DFT results

Task: estimate the r²SCAN result for Ti3Co7 [C2/m] (at 5 GPa).
Answer: cell volume per atom 11.2 Å3/atom

Q: What does GGA-PBEsol give for NaScTe₂ [R-3m]?
A: The cell volume per atom is 28.0 Å3/atom.

Q: What does r²SCAN-L give for hcp Al [P63/mmc]?
A: The cell volume per atom is 15.7 Å3/atom.
In the lab, Al (Fm-3m) shows a volume of 16.41 Å³/atom (diffraction).

Q: What does HISS give for CaTl2Bi2 [P63/mmc]?
A: The cell volume per atom is 35.7 Å3/atom.

Task: estimate the PET-OMat-S (machine-learned potential) result for HfMo2Sn [P21/m].
Answer: cell volume per atom 18.9 Å3/atom

Q: What does SG4 give for ZnTe [P6₄22] (biaxially strained by -1% in the (10-10) plane)?
A: The cell volume per atom is 24.7 Å3/atom.
Experimentally, unstrained ZnTe (F-43m) has a volume of 28.22 Å³/atom (diffraction).

Task: estimate the MACE-MPA-0 (machine-learned potential) result for LaPdPtGe₂ [F222] (ordered variant in F222).
Answer: cell volume per atom 19.7 Å3/atom

Task: estimate the rVV10 result for P4SO6 [P21/c].
Answer: cell volume per atom 16.1 Å3/atom

Task: estimate the rVV10 result for W₂SnTe₄Se₂ [P3m1].
Answer: cell volume per atom 27.4 Å3/atom

Task: estimate the r²SCAN+SOC result for Ca₂MgAuN [P4/mmm].
Answer: cell volume per atom 19.7 Å3/atom

Task: estimate the r²SCAN result for LaZn₃Al [I4mm] (-1.6% uniaxial strain parallel to [110]).
Answer: cell volume per atom 19.6 Å3/atom

Q: What does r²SCAN give for Y4P3Bi [Pm-3m] (at 1 GPa)?
A: The cell volume per atom is 24.8 Å3/atom.

Task: estimate the rVV10 result for C₄N₅S₃ [P-1] (under 4.5 GPa).
Answer: cell volume per atom 11.8 Å3/atom
In experiments on C4N5S3 (P-1) at ambient pressure, the volume is 14.26 Å³/atom (293 K, diffraction).

Q: What does GGA-PBEsol give for FeB [Cmcm] (ferromagnetic alignment)?
A: The cell volume per atom is 7.8 Å3/atom.
Measurements on FeB (Pnma) find a volume of 8.23 Å³/atom (300 K, diffraction).

Q: What does GGA-PBEsol give for Co₃PdPtNi₃ [Fmmm]?
A: The cell volume per atom is 11.6 Å3/atom.

Q: What does HSE06 give for AlGaS2Te [Pmm2]?
A: The cell volume per atom is 25.9 Å3/atom.

Q: What does r²SCAN give for CoPtNi₄Si₆ [Pmm2]?
A: The cell volume per atom is 11.8 Å3/atom.

Q: What does PET-OMAD-S+D3(BJ) (machine-learned potential) give for Na₂PtS₂ [Immm] (-0.8% uniaxial strain parallel to [010])?
A: The cell volume per atom is 18.4 Å3/atom.

Q: What does SOGGA11 give for Ba₂RhZnSe₆ [Fm-3m] (remark: doubtful)?
A: The cell volume per atom is 25.1 Å3/atom.

Q: What does rev-vdW-DF2 give for MnPt2Se6 [C2/m] (spins alternating (010) planes)?
A: The cell volume per atom is 22.0 Å3/atom.

Task: estimate the OFR2 result for Cr₂PdTe₆ [P-31m].
Answer: cell volume per atom 25.1 Å3/atom

Task: estimate the GGA-PBEsol result for Rb₂SrZn₂S₄ [C2/m].
Answer: cell volume per atom 25.8 Å3/atom

Q: What does GGA-PBEsol give for CaLuCuS3 [Cmcm]?
A: The cell volume per atom is 19.2 Å3/atom.

Q: What does r²SCAN give for Ga₆AsBi₅ [C222]?
A: The cell volume per atom is 30.3 Å3/atom.

Q: What does rVV10 give for C12H12O4 [C2/m] (at 1.5 GPa)?
A: The cell volume per atom is 7.9 Å3/atom.
Experiment gives C12H12O4 (C2/m) at ambient pressure a volume of 9.20 Å³/atom (293 K, diffraction).

Task: estimate the MACE-MPA-0 (machine-learned potential) result for Nb₂Rh₂In [I4/mmm].
Answer: cell volume per atom 16.9 Å3/atom

Q: What does r²SCAN+D3(BJ) give for HI [Pnma]?
A: The cell volume per atom is 28.5 Å3/atom.
When HI (C2/c) is measured, the volume is 28.91 Å³/atom (diffraction).

Task: estimate the HSE06 result for Zr4NiIrGe2Si2 [Cm].
Answer: cell volume per atom 16.7 Å3/atom

Q: What does MACE-MPA-0 (machine-learned potential) give for stannite Cu2CdGeSe4 [I-42m] (+1.2% uniaxial strain along [110])?
A: The cell volume per atom is 24.1 Å3/atom.

Task: estimate the rev-vdW-DF2 result for WSn₂Se₆ [P-6m2].
Answer: cell volume per atom 24.8 Å3/atom

Task: estimate the r²SCAN result for PbVNO₂ [P4/mmm].
Answer: cell volume per atom 11.6 Å3/atom

Task: estimate the HSE06 result for TaMo₃Ni₂Co₂ [Fmm2].
Answer: cell volume per atom 12.9 Å3/atom